Simulation summary

compound; space group; system; method; remark; result; lab value
IrZn8; -; (100) film, about 8 Å thick ({110} on the underlying cubic axes), with Ag for the outermost Zn; optPBE-vdW; -; density of states within about 0.2 eV of the Fermi level 0.340 states/eV per atom; -
(010)-oriented As1 Ca2 Ga1 Ge1 surface; P21/m; t_film = 4.1 Å; r2SCAN meta-GGA; -; calculated band gap 0.80 eV; -
(010)-oriented Cu1 V9 surface; Cmmm; t_film = 5.9 Å; r2SCAN meta-GGA; -; "mean distance to the nearest neighbour 2.465 Å; distance between the film's outermost nuclei 3.954 Å; shortest distance between two atoms 2.408 Å"; -
(100)-oriented Ag8 Y3 surface; C2/m; t_film = 9.1 Å; r2SCAN meta-GGA; -; work function 3.68 eV; -
(110)-oriented Ir5 Mo1 V4 surface; P4/mmm; t_film = 5.8 Å; r2SCAN meta-GGA; -; work function 4.87 eV; -
ordered In0.625Ga0.375N; Pm; Zn_In defect (site 3 of 5), 1 out of 10; r2SCAN meta-GGA; -; "lattice constant a 5.897 Å; lattice constant b 3.368 Å; lattice constant c 11.04 Å; mean distance from the doped site to its 4 nearest neighbours 2.066 Å; change in volume per atom -1.484 %"; -
(001)-oriented Br4 Cs5 H1 surface; I4/mmm; t_film = 17.6 Å; DFT (PBEsol); -; surface energy 0.09 J/m²; -
Au; R-3m; (0001) surface, 4.8 Å film; rev-vdW-DF2; -; density of states within about 0.2 eV of the Fermi level 0.316 states/eV per atom; -
Ag4 Cu10 Ni1 Pt1; Pm; -; r2SCAN meta-GGA; -; "density of states within about 0.4 eV of the Fermi level 0.371 states/eV per atom; energy of mixing from NiAg2Cu5 and PtAg2Cu5 in the R3m structure -11.09 meV/atom"; -
ordered In0.5Al0.5P; Pm; C_P defect (site 1 of 6), 1 out of 12; WC; -; "calculated widest gap near the Fermi level 1.247 eV; calculated gap between filled and empty levels 0.000 eV"; In0.5Al0.5P (alloy, F-43m): smallest direct gap = 2.69 eV (film, 5 K)
Pt4Ni2GeSi2; Pm; -; DFT (PBEsol); -; density of states within about 0.4 eV of the Fermi level 0.281 states/eV per atom; -
Co3 Ge1 Si3; Cm; -; DFT-LDA; doubtful: it includes the strain energy of another functional's geometry; energy of mixing from Co3Ge4 and Co3Si4 in the C2/m structure 0.920 meV/atom; -
Ag1 B1 Se2; -; Ge_B defect in a sheet, 1 out of 8; MACE-MPA-0 (machine-learned potential); -; substitution energy 0.15 eV; -
As1 F1 O1; P21; neutral H_i defect, 36-site supercell; rVV10; -; "net spin moment of the cell 1 μB; largest spin moment on one atom 0.209 μB"; -
ordered Zr0.5Ti0.5Se1.25Te0.75; P1; neutral V_Ti defect, 36-site supercell; rVV10; -; "mean outward shift of the defect site's first shell of neighbours 0.033 Å; largest shift of a host atom 0.318 Å"; -
Al1 Ge1 Sc1; P4/nmm; neutral V_Al defect, 24-site supercell; DFT (PBEsol); -; density of states within about 0.4 eV of the Fermi level 0.529 states/eV per atom; -
O4 Si1 Zr1; I41/amd; As_Si defect, 1 out of 6; DFT (PBEsol); doubtful; "net spin moment of the cell 0.375 μB; largest spin moment on one atom 0.053 μB"; -
MgSnIn4Se8; R3m; neutral Se vacancy (next to 3 In and 1 Sn), 28-atom cell, from the pure elements; optPBE-vdW; doubtful: it includes the strain energy of another functional's geometry; defect formation energy 0.42 eV; -
FeCoPt; Imm2; (100) surface, 5.3 Å film; EAM (force field); -; surface energy 2.66 J/m²; -
(100)-oriented Ir1 Si1 Te1 surface; P21/c; t_film = 11.5 Å; HSEsol; -; calculated band gap 0.73 eV; -
Hf2NbAl; Cmcm; -; DFT (PBEsol); -; calculated band gap 0.00 eV; -
Ga4 Rh1 Ru2 Sc1; R-3m; -; r2SCAN meta-GGA; -; "lattice constant a 4.296 Å; lattice constant c 21.76 Å"; -
Ag2 Au1 C6 Na3; C2/m; -; r2SCAN meta-GGA; -; "hole mass (harmonic mean over directions) 0.892 m_e; shear modulus (Hill average) 21.51 GPa; Young's modulus (Hill average) 55.58 GPa; energy of mixing from NaAgC2 and NaAuC2 in the P4/mmm structure -2.394 meV/atom; Poisson's ratio (Hill average) 0.292; longitudinal speed of sound in a polycrystal 4.174 km/s"; -
(11-20)-oriented Pd1 Sb1 Sr1 surface; P63/mmc; t_film = 11.2 Å; r2SCAN meta-GGA; -; calculated band gap 0.00 eV; -